Calculated properties

monoclinic potassium tin oxide (K2Sn2O3) in C2/m / HSE06 / calculated direct band gap: 1.88 eV / calculated fundamental gap including spin–orbit effects: 1.73 eV
tetragonal magnesium indium aluminum telluride (Mg5InAl9Te20) in I-4 / r²SCAN+rVV10 / shear modulus: 17 GPa / modulus of elasticity: 44 GPa
rhombohedral aluminum oxide (Al12O17) in R3m / r²SCAN / ΔHf: -3.11 eV per atom
monoclinic RbNa2Li9Si12O30 in C2/m / r²SCAN+rVV10 / net magnetic moment μ: 0.00 μ_B/atom
hexagonal iron tungsten nitride (FeWN2) in P63/mmc, (10-10) slab / r²SCAN / surface energy: 2.60 J/m^2
YBiW2O9 in C2/c / r²SCAN / bulk modulus: 45 GPa
rhombohedral K4Hg2PoSe in R-3m / r²SCAN+rVV10 / ΔHf: -0.87 eV per atom
orthorhombic SrNd3Al2O7N in Amm2 / r²SCAN / shear modulus: 110 GPa / modulus of elasticity: 275 GPa
rhombohedral scandium niobium sulfide (Sc4Nb20S41) in R3m / r²SCAN+rVV10 / mean atomic volume: 19.7 Å3/atom
orthorhombic copper vanadium oxide (Cu2V2O7) in Cmcm / r²SCAN+U+rVV10 / theoretical density: 4.00 g/cm3 / decomposition energy ΔEd (compound minus competing phases): 54 meV/atom; vs experiment: Cu2V2O7 (β (ziesite), C2/c): density 3.869 g/cm³ (calculated from X-ray cell)
hexagonal hafnium zirconium nitride (Hf4Zr5N10) in P63/mmc / r²SCAN / calculated bandgap: 0.00 eV
tetragonal LaTa2W2O11Cl2 in I4/mmm / r²SCAN+D4 / ΔHf: -2.71 eV per atom
trigonal Na3ScGe2Se6 in P-31c / derived from HSE06, and from the study of doping limits (r²SCAN+rVV10, against HSE06's band edges) / doping-limit window width: 1.30 eV
Na2MgO2 in Immm / HSE06 / calculated bandgap: 2.45 eV
calcite CaCO3 / r²SCAN+rVV10 / mean atomic volume: 12.1 Å3/atom; vs experiment: volume 12.26 Å³/atom (diffraction)
tetragonal intermetallic Fe5Pt4Au in P4/m / r²SCAN / net magnetic moment μ: 1.74 μ_B/atom
orthorhombic potassium mercury indium sulfide (KHg2InS4) in I222 / r²SCAN / net magnetic moment μ: 0.00 μ_B/atom
Hf3WC4 in R-3m / r²SCAN / mean atomic volume: 11.9 Å3/atom
orthorhombic sodium oxide (Na2O) in Pnma / HSE06 / calculated bandgap: 3.49 eV
monoclinic EuZrSi2O7 in C2 / HSE06 / calculated bandgap: 2.30 eV
YAl3C3 in P-31m / r²SCAN / calculated bandgap: 0.77 eV
orthorhombic palladium selenide (Pd16Se3) in C222 / r²SCAN / theoretical density: 9.99 g/cm3 / decomposition energy ΔEd (compound minus competing phases): 49 meV/atom / cohesion energy: 3.94 eV per atom / electronic DOS g(EF): 1.29 per eV per atom
W2Re in C2/m, (001) surface / r²SCAN / electron work function: 4.96 eV
orthorhombic RbInAsTe in Cmcm / a learned potential, on slabs that it relaxed and DFT didn't / area-weighted surface energy of the Wulff shape (MLIP-relaxed slabs, no DFT relaxation): 0.34 J/m^2 / area fraction of the dominant facet family in the Wulff shape (MLIP-relaxed slabs, no DFT relaxation): 28 % / flatness of the Wulff construction from slabs optimized with a machine-learned interatomic potential and not with DFT: 1.14 / Wulff shape elongation (MLIP-relaxed slabs, no DFT relaxation): 1.17 / Wulff shape sphericity (MLIP-relaxed slabs, no DFT relaxation): 0.95
rhombohedral titanium vanadium nitride (TiVN2) in R-3m, spin polarisation off / r²SCAN / ΔHf: -1.56 eV per atom
monoclinic intermetallic Ba4Cu5Ag in C2/m, (100) slab / r²SCAN / surface energy: 0.18 J/m^2
cubic sodium barium rhenium oxide (NaBa2ReO6) in Fm-3m / r²SCAN / electron self-trapping energy: 0.24 eV / electron polaron level below the CBM: 1.06 eV
Ba12BiV7O32 in Cm / r²SCAN / ΔHf: -2.99 eV per atom
hexagonal Pd2Te3S in P63/mmc / r²SCAN+rVV10 / shear modulus: 24 GPa / modulus of elasticity: 65 GPa
tetragonal NaHf2V2Ge2O in P4/nmm / r²SCAN / shear modulus: 58 GPa / modulus of elasticity: 148 GPa
rhombohedral potassium yttrium telluride (KYTe2) in R-3m / r²SCAN+rVV10 / mean atomic volume: 35.0 Å3/atom
monoclinic titanium ruthenium germanide (Ti8Ru13Ge7) in Cm / r²SCAN (remark: the magnetic order is undecided) / net magnetic moment μ: 0.00 μ_B/atom